Computed values

MgCdZnO<sub>3</sub> [P3m1, no. 156], -1.5% biaxial strain parallel to (0001) | r2SCAN | V/N 13.0 Å³/atom
PtNiGe2Si2 [R-3m] | HSE06 | V/N 15.6 Å³/atom
Ag<sub>4</sub>Se<sub>3</sub> [I4<sub>1</sub>/amd, no. 141] | N12 | V/N 27.8 Å³/atom
Rb<sub>2</sub>PdAsP [P2<sub>1</sub>/m, no. 11] | PBEsol | V/N 28.9 Å³/atom
K2TaNbO6 [Cm] | MACE-MPA-0+D3(BJ) (machine-learned potential) | V/N 13.1 Å³/atom
InSb | WC | V/N 34.6 Å³/atom; vs experiment: volume = 34.12 Å³/atom (diffraction)
Cd<sub>6</sub>Te<sub>5</sub>Se [Cm, no. 8], +1.5% biaxial strain parallel to (010) | HSE06 | V/N 34.8 Å³/atom
InGa<sub>3</sub>Sb<sub>4</sub> [Cm, no. 8] | HISS | V/N 29.8 Å³/atom
Al<sub>3</sub>BP<sub>4</sub> [Pmm2, no. 25] | r2SCAN | V/N 18.2 Å³/atom
beta-Ga<sub>2</sub>O<sub>3</sub>, under 15 GPa | PBEsol | V/N 9.8 Å³/atom; vs experiment: Ga2O3 (C2/m) at ambient pressure: volume = 10.44 Å³/atom (273 K, diffraction)
Ti<sub>4</sub>Zn<sub>3</sub> [P6/mmm, no. 191] | r2SCAN+D3(BJ) | V/N 15.0 Å³/atom
L12 Pt3In [Pm-3m] | r2SCAN | V/N 16.2 Å³/atom; vs experiment: volume = 15.86 Å³/atom (diffraction)
KRbZnSnTe<sub>4</sub> [I222, no. 23] | PET-MAD-S 1.6 (machine-learned potential) | V/N 34.7 Å³/atom
InGeGaTe3 [Fmm2] | PET-MAD-S 1.6 (machine-learned potential) | V/N 27.9 Å³/atom
Zn<sub>2</sub>SSe [P-4m2, no. 115], +1.6% biaxial strain parallel to (001) | PBEsol | V/N 21.0 Å³/atom
Sn<sub>3</sub>GeO<sub>8</sub> [R-3, no. 148] | PET-OMat-S (machine-learned potential) | V/N 10.9 Å³/atom
WFe3 [Pm-3m] | PBEsol | V/N 11.4 Å³/atom
half-Heusler LiAlGe | LDA | V/N 17.2 Å³/atom; vs experiment: volume = 17.81 Å³/atom (293 K, diffraction)
NbMo [Cmmm] | LDA | V/N 15.9 Å³/atom
KNS<sub>3</sub> [R3m, no. 160] | HISS | V/N 26.0 Å³/atom
NiAs-type MgS [P63/mmc] | PET-MAD-S 1.6 (machine-learned potential) | V/N 17.7 Å³/atom; vs experiment: MgS (Fm-3m): volume = 17.61 Å³/atom (diffraction)
BaCa2P2 [P-3m1] | mBEEF | V/N 31.4 Å³/atom
Mg<sub>4</sub>Sn<sub>3</sub>GeAs<sub>8</sub> [P1, no. 1] | r2SCAN | V/N 26.9 Å³/atom
γ-InSe [R3m] | r2SCAN+D4 | V/N 29.8 Å³/atom